DFT results

DFT (r2SCAN) gives ThCu2Bi2 [#164] a density of 10.20 g/cm³, an energy above competing phases of 201 meV/atom, a cohesive energy of 3.86 eV/atom and a states at Fermi level of 0.314 per eV per atom. hybrid DFT (HSE06) gives BaZn2N2 [#140] a calculated least direct gap of 1.66 eV, a density of 5.63 g/cm³ and an energy above competing phases of 156 meV/atom. hybrid DFT (HSE06) predicts that SnTe [#36] has a calculated least direct gap of 1.04 eV. Experimentally, SnTe (rock salt, Fm-3m) has a band gap of 0.18 eV. DFT (r2SCAN) gives Li9Hg [#123] a volume of 20.0 Å³ per atom. r²SCAN's bands fitted to HSE06's (with spin-orbit coupling) predicts that PbTe [#166] (temperature: 600, bands: hse06, doping: 20) has a band gap of the bands used, in HSE06 with spin-orbit coupling, negative for an overlap of 0.10 eV. DFT (r2SCAN) predicts that Na2Ca2Br3Cl3 [#1] has a magnetic moment of 0.00 μB per atom. DFT (r2SCAN) predicts that La2MgO4 [Cmce] has a formation energy of -3.44 eV per atom. DFT (r2SCAN) predicts that Li2SiF6 [#164] has a volume of 14.3 Å³ per atom.